Simulation summary

orthorhombic TiTaCo2 (Pmm2) / DFT (PBEsol) (remark: doubtful: it includes the strain energy of another functional's geometry) / formation enthalpy -0.3 eV atom⁻¹
tetragonal LiAg2Al (P4/mmm) / BLYP / formation enthalpy -0.2 eV atom⁻¹
orthorhombic Ba2LaLi3O7 (Pmmm) / DFT (PBEsol) / formation enthalpy -2.0 eV atom⁻¹
tetragonal AuInO2 (P4mm) / MACE-MPA-0 (machine-learned potential) (remark: doubtful: it includes the strain energy of another functional's geometry) / formation enthalpy -0.5 eV atom⁻¹
MgSnAs2 (P3m1) / PBEsol+D3 / formation enthalpy -0.2 eV atom⁻¹
rhombohedral CdAl4As4S (R3m) / DFT (LDA) (remark: doubtful: it includes the strain energy of another functional's geometry) / formation enthalpy -0.5 eV atom⁻¹
rhombohedral Mn2Ag4GaPb (R-3m) / DFT (PBEsol) (remark: doubtful: it includes the strain energy of another functional's geometry) / formation enthalpy 0.3 eV atom⁻¹
orthorhombic SrPbZr2O6 (Pmm2) / WC (remark: doubtful: it includes the strain energy of another functional's geometry) / formation enthalpy -2.9 eV atom⁻¹
cubic LaPbAlSnO6 (F-43m) / DFT (PBE) / formation enthalpy -2.3 eV atom⁻¹
ZrSi5C6 (R3) / PET-OMAD-S (machine-learned potential) / formation enthalpy -0.1 eV atom⁻¹
monoclinic Co2NiCu (Cm) / DFT (PBEsol) / formation enthalpy 0.1 eV atom⁻¹
B2 TiCu (Pm-3m), started as CsCl type / AM05 (remark: doubtful: it includes the strain energy of another functional's geometry) / formation enthalpy 0.0 eV atom⁻¹; vs measured: TiCu (P4/nmm): formation enthalpy = -19.2 kJ/mol (powder, high-temperature calorimetry)
Zn3S2Se (Cm) / PBEsol+D3(BJ) (remark: doubtful: it includes the strain energy of another functional's geometry) / formation enthalpy -0.8 eV atom⁻¹
hexagonal ordered MnSe0.5Te0.5 (P-6m2) / PET-OMat-S (machine-learned potential) / formation enthalpy -0.2 eV atom⁻¹
orthorhombic LuYZrTa (Pmm2) / revTPSS (remark: doubtful: it includes the strain energy of another functional's geometry) / formation enthalpy 0.2 eV atom⁻¹
tetragonal Ca2CoPd2Sb4 (I4/mmm) / DFT (PBE) / formation enthalpy -0.6 eV atom⁻¹
triclinic InGa2B3As2P4 (P1) / DFT (PBEsol) / formation enthalpy 0.0 eV atom⁻¹
Al2AsP (P3m1) / PET-OMat-S (machine-learned potential) / formation enthalpy -0.5 eV atom⁻¹
trigonal In6PAs3Sb2 (P3m1) / PBE+D4 (remark: doubtful: it includes the strain energy of another functional's geometry) / formation enthalpy -0.1 eV atom⁻¹
orthorhombic AlPN2 (Pmma) / rev-vdW-DF2 / formation enthalpy -0.2 eV atom⁻¹
Na2CdSe2O6 (R-3m) / MACE-MPA-0 (machine-learned potential) / formation enthalpy -1.3 eV atom⁻¹
hexagonal AlP2N3 (P-6m2) / DFT (LDA) (remark: doubtful: it includes the strain energy of another functional's geometry) / formation enthalpy -0.3 eV atom⁻¹
Mn3IrP (P-4m2) / DFT (r2SCAN) (remark: doubtful: it includes the strain energy of another functional's geometry) / formation enthalpy 0.0 eV atom⁻¹
CdGa2S2Se2 (C2) / DFT (PBE) (remark: doubtful: it includes the strain energy of another functional's geometry) / formation enthalpy -0.7 eV atom⁻¹